Computed values

Task: estimate the GGA-PBEsol result for Ti2NiZn5 (space group I4/mmm, tetragonal) (remark: without LO-TO splitting).
Answer: top optical phonon 314 cm⁻¹

Q: What does HSEsol give for rutile-type CaCl2 (101) (10.4 Å thick) (remark: doubtful: it includes the strain energy of another functional's geometry)?
A: The surface energy is 0.33 J/m².

Q: What does r²SCAN give for antimony incorporated on the tin sublattice (Sb_{Sn}) in PbSn2HgTe4 (space group Pmmm, orthorhombic) (1/8 substitution) (remark: doubtful: the cells may differ in a second way, such as a distortion that only some of them made, so their differences needn't come from the stated change)?
A: The mean distance from the doped site to its 6 nearest neighbours is 3.165 Å.

Task: estimate the HSE result for bismuth incorporated on the strontium sublattice (Bi_{Sr}) in Sr3FeN3 (space group P63/m, hexagonal) (1/12 substitution).
Answer: density of states within about 0.4 eV of the Fermi level 0.047 states/eV per atom, spin polarisation near the Fermi level -14.31 %, net spin moment of the cell 1 μB and largest spin moment on one atom 1.969 μB

Task: estimate the HSE result for Zr6Al2InN3 (space group Cmcm).
Answer: calculated band gap 0.00 eV

Q: What does GGA-PBEsol give for the (001) surface of Mo2IrNiGe2 (space group P-4m2) (6.3 Å film)?
A: The density of states within about 0.2 eV of the Fermi level is 0.959 states/eV per atom, the spin polarisation near the Fermi level is 22.69 % and the largest spin moment on one atom is 0.721 μB.

Task: estimate the HSE06+BSE result for a free-standing 2D crystal of Ga2TeSe (space group Pnma, orthorhombic) (layer number N = 1).
Answer: binding energy of the lowest direct exciton 0.505 eV and energy of the lowest bright exciton 2.020 eV

Q: What does SevenNet-0 (machine-learned potential) give for a neutral germanium antisite on the tin site (Ge_{Sn}) (site 5 of 5) in Sn5Ge9 (space group Cm, monoclinic) (supercell of 42 atoms, under germanium-rich conditions)?
A: The defect formation energy is 0.06 eV.

Task: estimate the r²SCAN result for Cd2SnS4 (space group I-42m, tetragonal).
Answer: hole mass (harmonic mean over directions) 1.100 m_e

Task: estimate the r²SCAN+SOC result for the (101) surface of Ti2Ge (space group P4/nmm) (9.7 Å film) (remark: doubtful: it includes the strain energy of another functional's geometry).
Answer: surface energy 2.39 J/m²

Task: estimate the GGA-PBEsol result for the (010) surface of YbNiC2 (space group Amm2) (4.5 Å film) (remark: 4f levels left out).
Answer: electron affinity 3.86 eV

Q: What does HSE give for Ga4N2PAs (space group Pm, monoclinic)?
A: The density of states within about 0.4 eV of the Fermi level is 0.059 states/eV per atom.

Q: What does vdW-DF3-opt2 give for nitrogen incorporated on the carbon sublattice (N_{C}) (next to 6 Ti) in Ti3TaGa2C2 (space group P3m1, trigonal) (1/8 substitution) (remark: doubtful: it includes the strain energy of another functional's geometry)?
A: The substitution energy is -2.25 eV.

Q: What does r²SCAN+rVV10 give for rhombohedral Sb2Te3 (space group R-3m, rhombohedral)?
A: The lattice constant a is 4.286 Å and the lattice constant c is 30.93 Å.
Experimentally, Sb2Te3 (R-3m) has a = 4.269, c = 30.465 Å (295 K, synchrotron powder diffraction).

Task: estimate the r²SCAN+rVV10 result for Te substituting for Cl (next to 1 Mn) in Fr2MnCl4 (space group I4/mmm) (1 in 16).
Answer: net spin moment of the cell 1 μB and largest spin moment on one atom 4.549 μB

Task: estimate the r²SCAN+SOC result for CaPd2In7 (100) (space group I4/mmm, tetragonal) (4.6 Å thick).
Answer: density of states within about 0.2 eV of the Fermi level 0.668 states/eV per atom

Task: estimate the r²SCAN result for Nb2C (11-20) (space group P-3m1, trigonal) (7.8 Å thick).
Answer: work function 3.32 eV

Q: What does MS2 give for AcHO2 (100) (space group P21, monoclinic) (4.2 Å thick) (remark: doubtful: it includes the strain energy of another functional's geometry)?
A: The surface energy is 0.52 J/m².

Q: What does revTPSS give for the (010) surface of Pb6Se5Te (space group C2/m) (13.1 Å film)?
A: The ionization potential is 4.67 eV.

Task: estimate the GGA-PBEsol result for VNi2Ga (space group I4/mmm, tetragonal).
Answer: lattice constant a 3.923 Å

Task: estimate the BEEF-vdW result for CoSi (space group C2/m).
Answer: calculated band gap 0.00 eV

Task: estimate the HISS+SOC result for sulfur incorporated on the selenium sublattice (S_{Se}) (site 3 of 8) in Zr2SnPtSe8 (space group P3m1, trigonal) (1/32 substitution).
Answer: calculated widest gap near the Fermi level 0.656 eV and calculated gap between filled and empty levels 0.656 eV

Q: What does vdW-DF-cx give for gold incorporated on the rhodium sublattice (Au_{Rh}) (site 1 of 2) in Ti6Rh7Al16 (space group Fm-3m, cubic) (1/7 substitution) (remark: doubtful: it includes the strain energy of another functional's geometry)?
A: The substitution energy is 0.87 eV.

Task: estimate the HSE result for Al substituting for V in TaVO5 (space group Pnma) (1 in 4) (remark: doubtful: the moment doesn't fit the electron count, so bands are partly filled on this k-mesh).
Answer: calculated widest gap near the Fermi level 2.670 eV, calculated gap between filled and empty levels 0.000 eV, net spin moment of the cell 1 μB and largest spin moment on one atom 0.261 μB

Task: estimate the PET-MAD-S 1.6 (machine-learned potential) result for Rh3Pt7 (space group C2/m, monoclinic).
Answer: shear modulus (Hill average) 69.85 GPa, Young's modulus (Hill average) 189.9 GPa, Poisson's ratio (Hill average) 0.359, longitudinal speed of sound in a polycrystal 4.124 km/s, transverse speed of sound in a polycrystal 1.934 km/s and elastic Debye temperature 263.5 K

Q: What does r²SCAN give for a neutral vacant gallium site (Va_{Ga}) (next to 6 Ga, 3 Hf and 3 V) in HfV3Ga2N2 (space group P3m1, trigonal) (supercell of 32 atoms)?
A: The mean outward shift of the defect site's first shell of neighbours is 0.000 Å and the largest shift of a host atom is 0.064 Å.

Q: What does PBE0 give for FeRh2Se4 (space group P-1, triclinic)?
A: The largest spin moment on one atom is 3.546 μB.

Task: estimate the GGA-PBEsol result for MnPd3Al4 (110) (space group P4/mmm, tetragonal) (10.5 Å thick).
Answer: mean distance to the nearest neighbour 2.554 Å, distance between the film's outermost nuclei 8.694 Å and shortest distance between two atoms 2.470 Å

Q: What does EAM (force field) give for TaNi6Cu5 (space group P2/m, monoclinic) (remark: without LO-TO splitting)?
A: The top optical phonon is 299 cm⁻¹.

Q: What does rVV10 give for a neutral Cr-on-Ti antisite in Ti3CrTe8 (space group R-3m) (24-atom cell)?
A: The density of states within about 0.4 eV of the Fermi level is 0.491 states/eV per atom, the spin polarisation near the Fermi level is 21.98 %, the net spin moment of the cell is 7.692 μB and the largest spin moment on one atom is 2.784 μB.

Q: What does r²SCAN+SOC give for the (11-20) surface of BaSrPtGe (space group R3m) (6.6 Å film)?
A: The density of states within about 0.2 eV of the Fermi level is 0.876 states/eV per atom.

Task: estimate the optB88-vdW result for ruthenium incorporated on the silicon sublattice (Ru_{Si}) in β-Y2Si2O7 (1/6 substitution) (remark: doubtful: it includes the strain energy of another functional's geometry).
Answer: substitution energy 7.87 eV